Calculated properties

Q: What does GW (G0W0 from r2SCAN) give for Tl₂CaO₂ (R3̄m, #166) (start: r²SCAN)?
A: The theoretical band gap is 2.71 eV.

Q: What does r²SCAN give for Fe₂Ni₃Al (P4/mmm, #123)?
A: The theoretical band gap is 0.00 eV.

Q: What does r²SCAN give for TbNiSiH₂ (P6₃/mmc, #194) (remark: 4f levels left out)?
A: The theoretical band gap is 0.00 eV.

Q: What does HSE give for MnSn2O5 (P-1)?
A: The theoretical band gap is 1.81 eV.

Q: What does HSE give for SrTh(BO3)2 (Pmn21)?
A: The theoretical band gap is 6.60 eV.

Q: What does HSE give for SnNb₂O₆ (P3, #143)?
A: The theoretical band gap is 2.69 eV.
Experimentally, SnNb2O6 (C2/c) has an optical gap of 2.33 eV (roughly, with about 2.45 eV in most powders from a flux, at an unstated temperature, by diffuse reflectance).

Q: What does r²SCAN give for TiNbReHg (P4/nmm, #129)?
A: The theoretical band gap is 0.00 eV.

Task: estimate the HSE result for Cs₂S₆O₁₉ (P1̄, #2).
Answer: theoretical band gap 6.90 eV